First-principles data

Na3Al(HPO4)(PO4)(OH) (space group C2/m) was studied in r2SCAN meta-GGA, where its bulk elastic modulus equals 66 GPa. C10H10Cl2N2Si (space group P-1) was studied in HSE06 hybrid DFT, where its calculated E_g (direct) equals 3.61 eV and its calculated band gap including spin-orbit coupling equals 3.57 eV. CrUSe3 (space group Pnma) was studied in HSE06 hybrid DFT, where its calculated E_g (direct) equals 0.36 eV. Mg6CoVO8 (space group P4/mmm) was studied in r²SCAN+U shifted to the HSE06 gap, where its RI at 589 nm (polarization ⊥ c) equals 1.84 and its refractive index at 589 nm for light polarized along c equals 2.09. Within r2SCAN meta-GGA, La3CoSn (space group P-1) is found to have a mean Bader effective charge Q_B of La of 0.88 e, a mean Bader effective charge Q_B of Co of -1.15 e and a mean Bader effective charge Q_B of Sn of -1.48 e. RbMgZnCl5 (space group C2/c) was studied in r²SCAN+rVV10 shifted to the HSE06 gap, where its n (λ = 589 nm, E at 11° to a) equals 1.69, its refractive index along the b axis at 589 nm equals 1.70 and its n at 589 nm along the indicatrix axis 33° from the crystallographic c axis equals 1.71. Within r²SCAN+SOC, BSeF (space group C2/m) is found to have a r²SCAN energy gap with spin-orbit interaction of 2.18 eV. Within r2SCAN meta-GGA, LaMgZn2Ga2 (space group P-3m1) is found to have a density of electronic states at ε_F of 0.40 per eV per atom. Within r²SCAN+rVV10, RbPbPS4 (space group Pnma) is found to have an average volume per atom of 26 Å^3/atom. Experimentally, RbPbPS4 (P212121) has a volume of 26.44 Å³/atom (153 K, diffraction). Within r²SCAN+rVV10, Zr3SbS8 (space group R-3m) is found to have an electronic density of states N(E_F) with SO coupling of 0.15 per eV per atom. NaBaGaS3 (space group Pnma) was studied in HSE06 hybrid DFT, where its calculated E_g (direct) equals 3.56 eV and its calculated band gap including spin-orbit coupling equals 3.55 eV. CsTl2NbBr8 (space group P2/m) was studied in r²SCAN+rVV10, where its principal component of the electric field gradient at the cesium site equals -6.55 ×10²¹ V/m², its electric field gradient asymmetry η at the cesium nucleus equals 0.10, its magnitude of the Cs quadrupole coupling constant equals 0.543 MHz, its position of the highest-frequency peak in the cesium NQR spectrum equals 0.116 MHz, its principal component of the electric field gradient at the thallium site equals 14.7 ×10²¹ V/m² and its electric field gradient asymmetry η at the thallium nucleus equals 0.88.